Simulation summary

Q: What does GGA-PBEsol give for t-HfO<sub>2</sub> (under biaxial strain of -1.2% in the (100) plane)?
A: The strain energy is 3.096 meV per atom and the half-trace of the in-plane stress tensor (compression negative) is -3.889 GPa.

Task: estimate the BLYP result for tetragonal Ca-Ag compound Ca<sub>2</sub>Ag in I4/mmm.
Answer: formation energy from the elements -0.29 eV atom⁻¹

Task: estimate the r²SCAN result for rhombohedral CsKIn<sub>2</sub>Cl<sub>6</sub> (cesium potassium indium chloride) in R3.
Answer: average electron effective mass 0.48 m_0

Q: What does HSE give for tetragonal Ti-Mo-Cu compound TiMoCu in P4/nmm (under biaxial strain of +1.5% in the (100) plane)?
A: The computed E<sub>gap</sub> is 0.00 eV.

Task: estimate the LAK result for monoclinic InGaAlBSb<sub>4</sub> in Pm (remark: doubtful: it includes the strain energy of another functional's geometry).
Answer: formation energy from the elements 0.05 eV atom⁻¹

Q: What does r2SCAN+D4 give for α-AgAlO<sub>2</sub> (under biaxial strain of +1.6% in the (10-10) plane) (remark: without LO-TO splitting)?
A: The highest Γ-point phonon frequency is 689 1/cm.
As measured, unstrained AgAlO2 (3-layer polytype, R-3m) has a highest zone-centre phonon of 711 cm⁻¹ (powder, Raman).

Task: estimate the PBEsol+DMFT result for tetragonal V-Ir-Zn compound VIr<sub>2</sub>Zn in P4/mmm (under 2 GPa).
Answer: computed E<sub>gap</sub> 0.00 eV

Task: estimate the r²SCAN result for trigonal Mg<sub>5</sub>CdTe<sub>6</sub> (magnesium cadmium telluride) in P31m.
Answer: average high-frequency dielectric constant 5.270, mean long-wavelength refractive index 2.296 and n<sub>e</sub> − n<sub>o</sub> 0.019

Q: What does HISS give for hexagonal Cu-Hf-Sn compound CuHfSn in P6<sub>3</sub>mc?
A: The electronic density of states near the Fermi level (within about 0.2 eV) is 0.276 states/eV per atom.

Task: estimate the SevenNet-0 (machine-learned potential) result for tetragonal MgHg<sub>4</sub>Se<sub>2</sub>Te<sub>3</sub> in I-4m2.
Answer: stiffness matrix element C44 14.00 GPa, Poisson's ratio from the Hill-averaged bulk and shear moduli 0.379, v<sub>L</sub> (polycrystal) 2.688 km s⁻¹, S-wave velocity of the polycrystalline material 1.188 km s⁻¹ and elastic Debye temperature θ<sub>D</sub> 123.7 K

Task: estimate the MACE-MPA-0 (machine-learned potential) result for In3Al2As5 in R3m (+4.5% uniaxial strain along [0001]) (remark: without LO-TO splitting).
Answer: highest Γ-point phonon frequency 315 1/cm

Task: estimate the vdW-DF3-opt1 result for rhombohedral SnGeIn<sub>2</sub>S<sub>5</sub> in R3m.
Answer: formation energy from the elements -0.56 eV atom⁻¹